First-principles data

When BaSnHf2O6 in P4/mmm is calculated with DFT (r2SCAN), the average volume per atom is 14.1 Å³ per atom.
We ran DFT (PBE) on a (112̄0) slab of rhombohedral Cd₂Mn₃Te₅ in R3m (slab thickness = 6.8 Å) (remark: not the ground state) and found that its WF is 4.66 eV.
We ran MACE-MPA-0 (machine-learned potential) on a C_P center in cubic Li₄Zn₄As₃P in P4̄3m (substituted fraction x = 1/4) and found that its energy of substitution is 3.54 eV.
We ran DFT (LDA) on a (001) slab of orthorhombic TiSe (titanium monoselenide) in Pnma (slab thickness = 9.3 Å) (remark: doubtful: it includes the strain energy of another functional's geometry) and found that its surface energy γ is 1.36 J/m2.
When the (110) surface of L10 CoPt in P4/mmm (9.4 Å film) is calculated with DFT (PBE), the WF is 4.92 eV.
When an Au_Sn[0] center in zeta′-Au₅Sn (periodic cell with 24 atoms) is calculated with DFT (PBE), the average DOS within approximately ±0.4 eV of the Fermi level is 0.299 states/eV per atom.
We ran SevenNet-0 (machine-learned potential) on hexagonal BaCuO₃ in P6₃/mmc and found that its G_H is 19.81 GPa, its E_VRH is 54.87 GPa, its c11 is 143.0 GPa, its c12 is 67.79 GPa, its c13 is 41.07 GPa and its c33 is 133.1 GPa.
When a (001) slab of alpha-trititanium pentoxide (slab thickness = 9.9 Å) is calculated with DFT (PBEsol), the average distance from each atom to its closest neighbor is 1.887 Å, the film thickness t from the outermost nuclear positions is 8.641 Å and the shortest interatomic distance is 1.767 Å.
We ran DFT (r2SCAN) on a (110) slab of tetragonal ordered MgS₀.₅Se₀.₅ in P4/mmm (slab thickness = 10.6 Å) and found that its VBM depth below vacuum is 5.75 eV.
We ran DFT (PBE) on a (112̄0) slab of trigonal Zn₃SeTe₂ in P3m1 (slab thickness = 6.4 Å) and found that its calculated E_g^dir is 1.768 eV.
When a (110)-oriented slab of NiFe (~9 Å thick ({100} of the parent cubic lattice)) is calculated with DFT (PBEsol), the length of lattice vector a is 3.488 Å, the unit-cell edge length b is 3.534 Å, the average distance from each atom to its closest neighbor is 2.438 Å and the z_max − z_min of the atomic positions is 6.961 Å.
We ran DFT (PBEsol) on the (11-20) surface of RhCo in P-6m2 (3.9 Å film) and found that its average distance from each atom to its closest neighbor is 2.377 Å, its film thickness t from the outermost nuclear positions is 2.551 Å and its shortest interatomic distance is 2.211 Å.
When a P_B center in rhombohedral ThB₂C in R3̄m (substituted fraction x = 1/12) is calculated with r²SCAN+D3(BJ), the energy of substitution is 0.89 eV.
When arsenopyrite-type FeSbS is calculated with GW (G0W0 from PBE), the calculated energy band gap is 0.94 eV.
We ran DFT (PBEsol) on a (112̄0) slab of trigonal PbGeCSi in P3m1 (slab thickness = 3.8 Å) and found that its VBM depth below vacuum is 4.75 eV.
We ran DFT (PBEsol) on a (001)-oriented slab of Co₂CuAl (film thickness ~8 Å, plane indexed on the ordered lattice, In replacing the outermost Al atoms) and found that its WF is 4.39 eV.
When a (111) slab of L12 Pd₃Fe (slab thickness = 6.6 Å) is calculated with DFT (r2SCAN), the average DOS within approximately ±0.2 eV of the Fermi level is 0.706 states/eV per atom, the spin polarization P close to the Fermi level is -40.68 % and the highest spin moment of any atom is 3.507 Bohr magnetons.
Experimentally, bulk PbS (rocksalt, Fm-3m) has a smallest direct gap of 0.41 eV (300 K, direct). When the (001) surface of galena (PbS) in Fm-3m (14.8 Å film) is calculated with DFT (LDA), the calculated E_g^dir is 0.652 eV.
We ran SevenNet-0 (machine-learned potential) on orthorhombic ScCoSn in Fmmm (remark: doubtful: it relaxed to a cell whose proportions differ from the given one's by over 8%) and found that its formation energy is -0.37 eV/atom.
In experiments on bulk SiO2 (P42/mnm), the optical gap is 8.75 eV (single crystal, 290 K, optical absorption threshold). When a (001) slab of keatite (silica) (slab thickness = 9.1 Å) is calculated with PBE0@PBE, the calculated E_g^dir is 5.879 eV.
When monoclinic BaNCSI in P2₁/m is calculated with MACE-MPA-0+D3(BJ) (machine-learned potential), the bulk elastic modulus is 28 GPa.
When a neutral W-on-S antisite (next to 1 Mo and 2 W) in W3MoS4Se4 in Pmm2 (24-atom cell, from the pure elements) is calculated with DFT (LDA) (remark: doubtful: it includes the strain energy of another functional's geometry), the formation energy is 6.83 eV.
We ran DFT (PBE) on cubic TaWMo₂ in Fm3̄m and found that its length of lattice vector a is 6.395 Å, its mass density is 14.14 g cm⁻³, its average distance from each atom to its closest neighbor is 2.769 Å and its shortest interatomic distance is 2.769 Å.
In experiments on CdTe (P63mc), the band gap is 1.47 eV (film, UV-Vis absorption). When a (101̄0) slab of wurtzite cadmium telluride in P6₃mc (slab thickness = 15.9 Å) is calculated with HSE03, the calculated E_g^dir is 1.781 eV.